DFT results

1. LuTlSe2 [#166], neutral O(i) center, 28 atoms per supercell: DFT-r2SCAN maximum displacement of a host atom from its unrelaxed position 1.207 Å
2. BiSbTe3 [R3m], sheet, 1 layer: PBE+D3(BJ) average electron effective mass 0.10 m_0
3. CsAlO2 [#227], N(O) center, on 1 of 16 sublattice sites: DFT (LDA) unit cell dimension a 8.084 Å, mean dopant–neighbour distance over the 2 closest atoms 1.821 Å, relative change in mean atomic volume 0.941 %
4. KLuS2 [R-3m], neutral S interstitial, 28-atom cell: DFT-PBE maximum displacement of a host atom from its unrelaxed position 1.035 Å
5. Zn2PBr [#160], freestanding sheet, 2-layer: PBE+D3(BJ) (remark: doubtful) CBM depth below vacuum 3.97 eV
6. Ta3Br8, freestanding sheet: DFT-PBEsol WF 4.04 eV
7. Sb2Te3 [#166], freestanding sheet, 2-layer: PBEsol+D3(BJ) calculated band gap 0.41 eV; vs experiment: bulk Sb2Te3 (layered quintuple-layer structure, R-3m): band gap = 0.2 eV (scanning tunneling spectroscopy)
8. ordered InP0.6Sb0.4 [#160], (11-20) surface, t_film = 4.3 Å: DFT-r2SCAN CBM depth below vacuum 3.60 eV
9. cubic BaSnO3: DFT-PBE average electron effective mass 0.16 m_0; vs experiment: BaSnO3 (Pm-3m): electron mass = 0.4 m_e (film, 298 K, La-doped, epitaxial on (001) SrTiO3, from thermopower vs carrier density)
10. Mg2SiO4 [#164], F(O) center (site 1 of 2), on 1 of 24 sublattice sites: r²SCAN+D4 substitutional energy 3.09 eV
11. Cu3TaSe2S2 [Cmm2]: DFT-PBEsol mixing energy relative to Cu3TaS4 and Cu3TaSe4 in the P-43m structure -3.889 meV per atom
12. Bi3SbS6, neutral Bi vacancy (site 3 of 3) in a sheet, 30-atom cell: AM05 (remark: doubtful: the moment doesn't fit the electron count, so bands are partly filled on this k-mesh) total spin moment per cell 0.658 μB, highest spin moment of any atom 0.108 μB